{"formula": "BaHg", "sg": "Pm-3m", "xc": "RPBE", "lattice constant a [Å]": 4.296, "measured": "a = 4.133 Å (CsCl type)"}
{"formula": "tetragonal BaNi2As2", "sg": "I4/mmm", "xc": "r²SCAN", "lattice constant a [Å]": 4.090, "lattice constant c [Å]": 11.998, "measured": "a = 4.144, c = 11.633 Å (powder XRD)"}
{"formula": "Ni3Sn-type Mg3Cd", "xc": "r²SCAN", "lattice constant a [Å]": 6.272, "lattice constant c [Å]": 5.024, "measured": "a = 6.273, c = 5.08 Å (hexagonal)"}
{"formula": "cubic rocksalt (B1) AlN with 25% yttrium substitution on the cation sublattice", "case": "σ = 0, single SQS configuration, Al36Y12N48", "xc": "LDA", "remark": "not checked against measurements", "lattice constant a [Å]": 4.287}
{"formula": "layered hexagonal (held flat) GaN with Er on 50% of the cation sites", "case": "stress-free, one quasi-random Ga24Er24N48 cell", "xc": "LDA", "remark": "not checked against measurements", "lattice constant a [Å]": 3.615, "lattice constant c [Å]": 4.710}
{"formula": "cubic rocksalt (B1) Al0.83Sc0.17N with 12.5% lutetium substitution on the cation sublattice", "case": "σ = 0, single SQS configuration, Al34Sc8Lu6N48", "xc": "PBEsol", "remark": "not checked against measurements", "lattice constant a [Å]": 4.236}
{"formula": "cubic rocksalt (B1) AlN with 16.7% scandium substitution on the cation sublattice", "case": "σ = 0, single SQS configuration, Al40Sc8N48", "xc": "r²SCAN", "lattice constant a [Å]": 4.132}
{"formula": "layered hexagonal GaN co-doped with 8.33 cat% Zn and 8.33 cat% Hf, held flat", "case": "σ = 0, single SQS configuration, Ga40Zn4Hf4N48", "xc": "LDA", "remark": "not checked against measurements", "lattice constant a [Å]": 3.318, "lattice constant c [Å]": 4.673}
{"formula": "Zn-doped GaN in the planar-constrained layered hexagonal phase (6.25% cation substitution, compensating vacancies at 2.08% of N sites)", "case": "σ = 0, single SQS configuration, Ga45Zn3N47", "xc": "PBEsol", "remark": "not checked against measurements", "lattice constant a [Å]": 3.326, "lattice constant c [Å]": 4.688}
{"formula": "NiAl", "sg": "Pm-3m", "case": "under a constant hydrostatic tension of 2 GPa", "xc": "PBEsol", "lattice constant a [Å]": 2.876, "measured": "NiAl (B2, Pm-3m) at ambient pressure: a = 2.887 Å"}
{"formula": "Ta5Ni4P4", "sg": "I4/m", "xc": "r²SCAN", "lattice constant a [Å]": 9.890, "lattice constant c [Å]": 3.502}
{"formula": "wurtzite Ga0.75Sc0.25N alloyed with Lu at 4.17% of the cation sites", "case": "σ = 0, single SQS configuration, Ga34Sc12Lu2N48", "xc": "HSE06", "remark": "not checked against measurements", "lattice constant a [Å]": 3.297, "lattice constant c [Å]": 5.210}
{"formula": "layered hexagonal GaN co-doped with 4.17 cat% Mg and 4.17 cat% Zr, held flat", "case": "σ = 0, single SQS configuration, Ga44Mg2Zr2N48", "xc": "PBEsol", "remark": "not checked against measurements", "lattice constant a [Å]": 3.337, "lattice constant c [Å]": 4.695}
{"formula": "ferroelectric orthorhombic (Pca2_1) Hf0.75Zr0.25O2 with 3.12% uncompensated oxygen vacancies (per O site)", "case": "σ = 0, single SQS configuration, Hf24Zr8O62", "xc": "PBEsol", "remark": "not checked against measurements", "lattice constant a [Å]": 5.234, "lattice constant b [Å]": 5.026, "lattice constant c [Å]": 5.030}
{"formula": "sphalerite-structure GaN:(Zn,Mo) with 12.5 at.% Zn and 4.17 at.% Mo relative to all cations", "case": "σ = 0, single SQS configuration, Ga40Zn6Mo2N48", "xc": "r²SCAN", "remark": "not checked against measurements", "lattice constant a [Å]": 4.527}
{"formula": "indium phosphide (InP)", "sg": "F-43m", "xc": "RPBE", "lattice constant a [Å]": 6.017, "measured": "a = 5.868 Å (300 K)"}